At the hybrid DFT (HSE06) level, Co8PdGe8Te7 [P1] shows a theoretical minimum direct energy gap of 0.60 eV.

According to hybrid DFT (HSE06), Rb2SrNb2O7 [Fmm2] has a theoretical minimum direct energy gap of 3.82 eV.

According to hybrid DFT (HSE06), PmCl3 [P63/mmc] (remark: 4f levels left out) has a theoretical minimum direct energy gap of 4.41 eV and a theoretical fundamental gap including spin–orbit effects of 4.40 eV.

At the hybrid DFT (HSE06) level, Ba2SrMoO6 [C2/m] shows a theoretical minimum direct energy gap of 3.66 eV and a theoretical fundamental gap including spin–orbit effects of 3.53 eV.

According to hybrid DFT (HSE06), Ca2CdP2 [Cmc2_1] has a theoretical minimum direct energy gap of 2.08 eV and a theoretical fundamental gap including spin–orbit effects of 1.98 eV. In the lab, it shows an optical gap of 1.98 eV (at an unstated temperature, by optical measurements).

At the hybrid DFT (HSE06) level, strontium aluminate (SrAl2O4) [P6_3] shows a theoretical minimum direct energy gap of 5.83 eV. When SrAl2O4 (P21) is measured, the band gap is 6.5 eV.

At the r2SCAN+U level, Y2MoO5 [Pnma] shows a theoretical minimum direct energy gap of 2.01 eV.

According to hybrid DFT (HSE06), KPrMo2O8 [I-4] (remark: 4f levels left out) has a theoretical minimum direct energy gap of 4.93 eV and a theoretical fundamental gap including spin–orbit effects of 4.84 eV.